Within r2SCAN+rVV10, Ge is found to have a speed of sound for longitudinal waves of 5.26 km/s, a v$_T$ of 3.22 km/s and a Debye temperature of 373 K. In experiments on it, the longitudinal speed of sound is 5400 m/s, the transverse speed of sound is 3.26 km/s and the Debye temperature is 374 K.

211 MAX phase V$_2$AlC was studied in RPBE, where its speed of sound for longitudinal waves equals 8.36 km/s, its v$_T$ equals 5.17 km/s and its Debye temperature equals 736 K. When it is measured, the longitudinal speed of sound is 7.989 km/s (polycrystal, ultrasonic speeds of sound), the transverse speed of sound is 4.913 km/s (polycrystal, ultrasonic speeds of sound) and the Debye temperature is 681 K (211 MAX phase, calorimetric).

beta-FeSe in No. 129 was studied in PBE+U, where its speed of sound for longitudinal waves equals 1.97 km/s, its v$_T$ equals 1.22 km/s and its Debye temperature equals 74.6 K. Experiment gives it a Debye temperature of 223 K (in the orthorhombic phase below about 90 K, from the low-temperature heat capacity, on a single crystal).

Within MS2, AlB2-type CrB$_2$ is found to have a speed of sound for longitudinal waves of 10.1 km/s, a v$_T$ of 6.42 km/s and a Debye temperature of 1055 K. In experiments on it, the Debye temperature is 726 K.

Within vdW-DF3-opt2, LiCa$_3$OsO$_6$ in No. 167 is found to have a speed of sound for longitudinal waves of 6.04 km/s, a v$_T$ of 3.40 km/s and a Debye temperature of 491 K.

Nd$_3$Ni$_{13}$B$_2$ in No. 191 was studied in vdW-DF-cx, where its speed of sound for longitudinal waves equals 5.53 km/s, its v$_T$ equals 2.96 km/s and its Debye temperature equals 420 K. Measurements on it find a Debye temperature of 285.9 K (from data over 0.3-300 K).

Within r2SCAN+rVV10, TiN is found to have a speed of sound for longitudinal waves of 10.3 km/s, a v$_T$ of 6.14 km/s and a Debye temperature of 956 K. When it is measured, the longitudinal speed of sound is 9.4 km/s (Brillouin scattering), the transverse speed of sound is 5.72 km/s (Brillouin scattering) and the Debye temperature is 636 K (rock-salt (B1)).

antifluorite Mg$_2$Ge in No. 225 was studied in r2SCAN+D3, where its speed of sound for longitudinal waves equals 6.32 km/s, its v$_T$ equals 4.03 km/s and its Debye temperature equals 478 K. Measurements on it find a Debye temperature of 492 K (from elastic constants measured by sound velocities at 80-300 K).

Within AM05, Ti$_2$GeC MAX phase is found to have a speed of sound for longitudinal waves of 7.51 km/s, a v$_T$ of 4.51 km/s and a Debye temperature of 631 K. In the lab, it shows a Debye temperature of 625 K (211 MAX phase, calorimetric).

Within revPBE, CeB$_6$ in No. 221 is found to have a speed of sound for longitudinal waves of 8.13 km/s, a v$_T$ of 4.91 km/s and a Debye temperature of 718 K. In experiments on CeB6 (Pm-3m), the Debye temperature is 390 K.

CsOs2O6 in Fd-3m was studied in LAK, where its speed of sound for longitudinal waves equals 5.79 km/s, its v$_T$ equals 3.36 km/s and its Debye temperature equals 451 K. As measured, it has a Debye temperature of 232 K (β-pyrochlore).

Within r2SCAN+rVV10, Ni$_2$NbSn in No. 225 is found to have a speed of sound for longitudinal waves of 5.24 km/s, a v$_T$ of 2.27 km/s and a Debye temperature of 305 K. Experiment gives it a Debye temperature of 206 K (Heusler).